crystal, symmetry, case, experiment, functional, remark, result
wolframite-type nickel tungstate, -, "ε_[100] = +3%, uniaxial", "unstrained NiWO4 (P2/c): ordered moment 2.25 μB (single crystal, for Ni, single-crystal neutron diffraction)", BLYP, not the ground state, largest spin moment on one atom 1.565 μB
TlAuP2 (thallium gold phosphide), R3m, -, -, DFT-PBEsol, -, volume 24 Å³/atom
NaLiTa2S6, R32, -, -, SevenNet-l3i5+D3(BJ) (machine-learned potential), -, lowest optical phonon at the zone centre (negative if imaginary) -111.0 cm⁻¹
Pb2TeO5, C2/c, -, -, DFT-PBEsol, doubtful, formation energy -1.2 eV/atom
sodium hexafluorophosphate, R-3, -, -, SevenNet-0 (machine-learned potential), -, shear modulus (Hill average) 8.90 GPa; Young's modulus (Hill average) 22.56 GPa; elastic constant C11 27.34 GPa; elastic constant C12 7.88 GPa; elastic constant C13 12.87 GPa; elastic constant C33 23.90 GPa
CuScCl4 (copper scandium chloride), P2/m, at the lattice parameters of CuInCl4, -, optB88-vdW, doubtful, electron effective mass 1.82 m_e
Chevrel-phase PbMo6S8, -, "+3% equibiaxial strain in (0001), other strain components zero", -, DFT-PBEsol, doubtful, density of states within about 0.4 eV of the Fermi level 0.501 states/eV per atom
fluorite-type CuAl2, Fm-3m, "(001) biaxial strain, ε = -1%", -, DFT (LDA), -, lowest optical phonon at the zone centre (negative if imaginary) 276.5 cm⁻¹